PtFeB2 [Amm2] by PET-OMat-S (machine-learned potential) (remark: without LO-TO splitting) -> highest phonon wavenumber at q = 0 (without LO–TO splitting) 603 cm⁻¹
anatase-type SnO2 [I41/amd], -3% uniaxial strain along [110] by DFT (PBEsol) (remark: without LO-TO splitting) -> highest phonon wavenumber at q = 0 (without LO–TO splitting) 744 cm⁻¹; vs expt.: unstrained SnO2 (rutile (cassiterite), P42/mnm): highest zone-centre phonon = 773 cm⁻¹ (Raman)
double perovskite Pb2ScSbO6 by DFT (PBE) (remark: without LO-TO splitting) -> highest phonon wavenumber at q = 0 (without LO–TO splitting) 732 cm⁻¹
molybdenum disulfide (MoS2), two-dimensional crystal, uniaxial strain εxx = +2%, x ∥ shortest lattice vector by REBO (force field) (remark: without LO-TO splitting) -> highest phonon wavenumber at q = 0 (without LO–TO splitting) 501 cm⁻¹
sulfur (S) [P3121] by DFT (PBEsol) (remark: without LO-TO splitting) -> highest phonon wavenumber at q = 0 (without LO–TO splitting) 473 cm⁻¹; vs expt.: S (orthorhombic (rhombic), Fddd): highest zone-centre phonon = 477 cm⁻¹ (100 K, Raman-active Ag internal mode, Raman scattering)
SnCdHf4C2 [P-6m2] by SevenNet-l3i5 (machine-learned potential) (remark: without LO-TO splitting) -> highest phonon wavenumber at q = 0 (without LO–TO splitting) 501 cm⁻¹
gamma-indium monoselenide [R3m] by PBE+D4 (remark: without LO-TO splitting) -> highest phonon wavenumber at q = 0 (without LO–TO splitting) 224 cm⁻¹; vs expt.: highest zone-centre phonon = 225 cm⁻¹ (γ (3R), single crystal, A1 nonpolar mode, Raman scattering)
Ni6Pd [Immm] by PET-OMat-S (machine-learned potential) (remark: without LO-TO splitting) -> highest phonon wavenumber at q = 0 (without LO–TO splitting) 270 cm⁻¹
OsNiSr2O6 [P4/mmm] by PET-OMat-S (machine-learned potential) (remark: without LO-TO splitting) -> highest phonon wavenumber at q = 0 (without LO–TO splitting) 722 cm⁻¹
YLuO3 [P3m1] by DFT (PBE) (remark: without LO-TO splitting) -> highest phonon wavenumber at q = 0 (without LO–TO splitting) 503 cm⁻¹
strontium hafnate (SrHfO3) [Imma] by DFT (PBEsol) (remark: without LO-TO splitting) -> highest phonon wavenumber at q = 0 (without LO–TO splitting) 820 cm⁻¹
Ga5InP6 [Cm] by PET-MAD-S 1.6 (machine-learned potential) (remark: without LO-TO splitting) -> highest phonon wavenumber at q = 0 (without LO–TO splitting) 378 cm⁻¹
Ni6FeMn [P4/mmm] by MEAM (force field) (remark: without LO-TO splitting) -> highest phonon wavenumber at q = 0 (without LO–TO splitting) 313 cm⁻¹
rock-salt BaS [Fm-3m] by r2SCAN meta-GGA (remark: without LO-TO splitting) -> highest phonon wavenumber at q = 0 (without LO–TO splitting) 147 cm⁻¹; vs expt.: highest zone-centre phonon = 150 cm⁻¹ (infrared reflection TO mode)
orthorhombic MgSiN2 [Pna21], +1.2% biaxial strain in the (010) plane by DFT (PBEsol) (remark: without LO-TO splitting) -> highest phonon wavenumber at q = 0 (without LO–TO splitting) 932 cm⁻¹; vs expt.: unstrained MgSiN2 (wurtzite-derived orthorhombic, Pna21): highest zone-centre phonon = 1026 cm⁻¹ (powder, Raman)
Cs6O2BrI [P4/mmm] by DFT (PBE) (remark: without LO-TO splitting) -> highest phonon wavenumber at q = 0 (without LO–TO splitting) 233 cm⁻¹